Simulation summary

According to HSE06, MgS in P6<sub>3</sub>mc ((11-20)-plane biaxial strain: -1.5%) has a calculated smallest direct gap of 4.553 eV.
According to r2SCAN, In<sub>5</sub>P<sub>2</sub>As<sub>3</sub> in Imm2 ((010)-plane biaxial strain: +0.75%) has a calculated smallest direct gap of 0.351 eV. In experiments on In5P2As3 (alloy, F-43m), the band gap is 0.79 eV (film, 77 K, photoluminescence).
According to GW (G0W0 from PBE), antifluorite Li<sub>2</sub>O has a calculated smallest direct gap of 7.966 eV.
At the GW (G0W0 from PBE) level, half-Heusler LiZnP shows a calculated smallest direct gap of 2.586 eV.
At the GW (G0W0 from LDA) level, KI in Fm-3m (under 1.5 GPa pressure) shows a calculated smallest direct gap of 6.171 eV. In the lab, KI (rocksalt, Fm-3m) at ambient pressure shows a band gap of 6.0 eV.
At the PBE0@PBE level, Ga<sub>2</sub>AlSb<sub>3</sub> in P3m1 shows a calculated smallest direct gap of 1.604 eV.
According to optB86b-vdW, HfSiO4 in Pmc21 has a calculated smallest direct gap of 4.811 eV.
According to HSE06@PBE, GaNbO<sub>4</sub> in Cmmm has a calculated smallest direct gap of 3.473 eV.
According to PBE0@PBE, SnGe3S2Se2 in Pm (+0.8% biaxial strain in the (001) plane) has a calculated smallest direct gap of 2.099 eV.
According to r2SCAN, Zn<sub>2</sub>SSe in P-4m2 has a calculated smallest direct gap of 2.175 eV.
At the GW (G0W0 from PBE) level, wurtzite MgTe shows a calculated smallest direct gap of 3.708 eV. In experiments on it, the band gap is 3.49 eV (β, wurtzite, direct).
At the HSE06 level, a sheet of PtS2 shows a calculated smallest direct gap of 2.848 eV.
According to B3LYP, RbI in P6<sub>3</sub>/mmc (pressure 1 GPa, wurtzite (B4) input structure) has a calculated smallest direct gap of 5.087 eV. As measured, RbI (rocksalt, Fm-3m) at ambient pressure has a band gap of 6.1 eV.
According to HSE06, CuGaCl<sub>4</sub> in Cmmm (under 6 GPa pressure) has a calculated smallest direct gap of 1.784 eV.
According to HSE06@PBE, SiGe<sub>5</sub>N<sub>8</sub> in Pm ((010)-plane biaxial strain: +0.75%) has a calculated smallest direct gap of 3.852 eV.
At the PBE0@PBE level, WO3 in Pm-3m (+1% biaxial strain in the (001) plane) shows a calculated smallest direct gap of 3.745 eV. When unstrained WO3 (P21/c) is measured, the smallest direct gap is 3.5 eV (direct optical gap, photoelectrochemical).
According to HSE06@PBE, LuInGa<sub>2</sub>O<sub>6</sub> in P-3m1 ((0001)-plane biaxial strain: -3%) has a calculated smallest direct gap of 4.193 eV.
At the LDA level, 1T-SnSe2 in P-3m1 (at 1 GPa) (remark: doubtful: the gap is so narrow that the bands may be crossed or inverted) shows a calculated smallest direct gap of 0.626 eV. In the lab, SnSe2 (CdI2 type, P-3m1) at ambient pressure shows a smallest direct gap of 1.97 eV (single crystal, 77 K, allowed direct transitions, optical absorption edge).
According to HSEsol, TaVO<sub>5</sub> in Pm has a calculated smallest direct gap of 2.253 eV.
At the GFN1-xTB (tight binding) level, Si in C2/m (+1.2% strain applied along the [100] axis) shows a calculated smallest direct gap of 0.460 eV. Experiment gives unstrained Si (phase not stated) a smallest direct gap of 3.4 eV (4.2 K, at Γ point).
At the PBEsol0 level, Ge<sub>2</sub>SnTiO<sub>6</sub> in P4/mmm shows a calculated smallest direct gap of 3.796 eV.
At the PBE0@PBE level, Ga<sub>2</sub>O<sub>3</sub> in R-3 (uniaxial ε_[0001] = +2.4%, ε<sub>⊥</sub> = 0) shows a calculated smallest direct gap of 5.161 eV. Experiment gives unstrained Ga2O3 (β, C2/m) a smallest direct gap of 4.9 eV (ARPES).
According to HSE06@PBE, NaAlH4 in P42/nmc has a calculated smallest direct gap of 5.095 eV.
At the PBE0 level, InBa<sub>2</sub>NbO<sub>6</sub> in P4/mmm (under 3 GPa pressure) shows a calculated smallest direct gap of 3.476 eV.